Calculated properties

According to SCAN, CuPt-ordered In0.5Ga0.5As (remark: doubtful: it includes the strain energy of another functional's geometry) has a formation enthalpy of -0.32 eV/atom.
At the DFT (r2SCAN) level, Ca4HfN4 (space group P-1) (-1% biaxial strain in the (100) plane) shows a volume of 16.7 Å3/atom.
According to vdW-DF-cx, Co (space group Fm-3m) has a near-Fermi-level density of states (DOS, window half-width ≈ 0.2 eV) of 1.157 states/eV per atom, an avg. Fermi velocity vF of 3.701 10⁵ m/s, a spin polarisation near the Fermi level of -73.07 %, a G_VRH of 110.3 GPa, an isotropic Young's modulus in the Voigt–Reuss–Hill (VRH) scheme of 286.1 GPa and an elastic stiffness coefficient c11 of 312.9 GPa. Measurements on it find a Young's modulus of 199.7 GPa (β (fcc), 298 K) and a C11 of 225 GPa (298 K). Measurements on Co (P63/mmc) find a shear modulus of 76.5 GPa.
According to SevenNet-0 (machine-learned potential), GeHfO4 (space group P-6m2) (remark: without LO-TO splitting) has a highest phonon wavenumber at q = 0 (without LO–TO splitting) of 1036 cm^-1.
According to HSE06@PBE, Sr2ZrSnO6 (space group P4/mmm) (constrained to the Ba2ZrSnO6 lattice) has a calculated electronic band gap of 5.19 eV.
According to DFT (PBE), Ta2O5 (space group Cm) (-1.6% uniaxial strain parallel to [001]) has a calculated electronic band gap of 3.07 eV. Experimentally, unstrained Ta2O5 (Amm2) has a band gap of 4.0 eV (powder, diffuse reflectance).
According to rVV10, Ge2VBiS5 (space group P3m1) (at 6 GPa) has a relative volume variation of -9.059 %.
According to DFT (r2SCAN), Hf4Sn2SiGeO16 (space group P-4m2) (+1.6% uniaxial strain parallel to [110]) has a ⟨ε⊥⟩ of -0.635 %.